Simulation summary

| compound | space group | theory | remark | formation energy from the elements [eV per atom] | experiment |
|---|---|---|---|---|---|
| Sn$_2$C$_5$Si | R3m | SCAN | - | 1.1 | - |
| NbV$_2$TiO$_8$ | Cmm2 | BLYP | doubtful: it includes the strain energy of another functional's geometry | -2.8 | - |
| Al$_2$AsSb | R3m | PET-OMAD-S (machine-learned potential) | - | -0.2 | - |
| FePt | Pm$\bar{3}$m | r2SCAN meta-GGA | not the ground state | -0.2 | FePt (P4/mmm): formation enthalpy = -46 kJ/mol (high-temperature direct synthesis calorimetry) |
| Sn$_2$W$_2$S$_5$Se$_3$ | Cm | rev-vdW-DF2 | - | -0.4 | - |
| Al$_2$Ga$_2$P$_3$As | Amm2 | PET-OMAD-S+D3(BJ) (machine-learned potential) | - | -0.4 | - |
| Pt$_2$SeTe$_3$ | C2/m | r2SCAN meta-GGA | doubtful: it includes the strain energy of another functional's geometry | -0.4 | - |
| TiSiO$_4$ | C2 | MACE-MPA-0+D3(BJ) (machine-learned potential) | - | -3.0 | - |
| Fe$_9$Ni | P$\bar{6}$m2 | MACE-MPA-0 (machine-learned potential) | - | 0.1 | - |
| Al$_3$B$_5$N$_8$ | Pm | DFT-LDA | - | -1.2 | - |
| Al$_2$PAs | Cm | DFT (PBE) | - | -0.6 | - |
| VTiGe$_2$Si$_2$ | C2 | PET-OMat-S (machine-learned potential) | - | -0.4 | - |
| InGaSb2 | P3m1 | PET-OMat-S (machine-learned potential) | - | -0.1 | - |
| Mg3CdZn2Te6 | Pm | SevenNet-l3i5 (machine-learned potential) | - | -0.7 | - |
| Cr$_4$OTe$_3$Cl$_4$ | Pmm2 | rev-vdW-DF2 | - | -0.7 | - |
| InAuNi | P6$_3$/mmc | DFT (PBEsol) | doubtful: it includes the strain energy of another functional's geometry | 0.1 | - |